DFT results

TiMoC2 (R-3m, rhombohedral); PBEsol; average volume per atom 10.0 Å³/atom
AlB2N3 (P6_3mc, hexagonal), -0.5% biaxial strain in the (0001) plane; LDA; average volume per atom 7.2 Å³/atom
Sn2S3Se (P3m1, trigonal), at 1.5 GPa; r2SCAN+D3(BJ); average volume per atom 22.5 Å³/atom
Ge3C (P6_3mc, hexagonal); GFN1-xTB (tight binding); average volume per atom 18.6 Å³/atom
rock salt SnS (Fm-3m, cubic); PBE; average volume per atom 25.0 Å³/atom [observed: volume = 24.39 Å³/atom (diffraction)]
CeHf3Si4 (Pm), -0.5% uniaxial strain along [100]; PBEsol; average volume per atom 18.0 Å³/atom
GaAlO3 (R3c, rhombohedral), at 2.5 GPa; r2SCAN+rVV10; average volume per atom 8.9 Å³/atom
Ba3Hf2SnO9 (P-3m1); MACE-MPA-0 (machine-learned potential); average volume per atom 14.8 Å³/atom
beta-MoSi2, +0.8% uniaxial strain along [1-100]; PBEsol; average volume per atom 13.3 Å³/atom [observed: unstrained MoSi2 (I4/mmm): volume = 13.42 Å³/atom (diffraction)]
ZnSnO3 (R32, rhombohedral); PBE; average volume per atom 11.8 Å³/atom
Sb4S3Te3 (Immm); LDA; average volume per atom 25.6 Å³/atom
Hf3Ti2Si3 (P63/mcm); PBEsol; average volume per atom 16.7 Å³/atom
NbAl (Cmmm, orthorhombic); PBEsol; average volume per atom 16.4 Å³/atom
ScAlO3 (R3c, rhombohedral); r2SCAN; average volume per atom 9.8 Å³/atom [observed: ScAlO3 (Pnma): volume = 9.30 Å³/atom (283 K, diffraction)]
Na2SnBr3I3 (Fmm2); PBE; average volume per atom 46.2 Å³/atom
YAl3N4 (Pm-3m, cubic); PBE; average volume per atom 10.5 Å³/atom
Sc3InN4 (Cmmm, orthorhombic); r2SCAN+SOC; average volume per atom 11.7 Å³/atom
TiNbO4 (P21); PBE; average volume per atom 10.5 Å³/atom
LaYAl2O6 (I-42m, tetragonal), +0.8% uniaxial strain along [100]; PET-OMat-S (machine-learned potential); average volume per atom 10.8 Å³/atom
Si2CO6 (C2, monoclinic); LDA; average volume per atom 9.9 Å³/atom
CuYTe2 (P-4m2, tetragonal); PBE+D3(BJ); average volume per atom 25.4 Å³/atom
Si3Ge2Sn (P3m1, trigonal), +1.5% uniaxial strain along [1-100]; PET-MAD-S 1.6 (machine-learned potential); average volume per atom 23.5 Å³/atom
Hf3ZrTa2N6 (C2, monoclinic), +2.4% uniaxial strain along [001]; PET-OMAD-S (machine-learned potential); average volume per atom 11.2 Å³/atom
Mn4SeTe3 (P-6m2); PBEsol (remark: not the ground state); average volume per atom 19.8 Å³/atom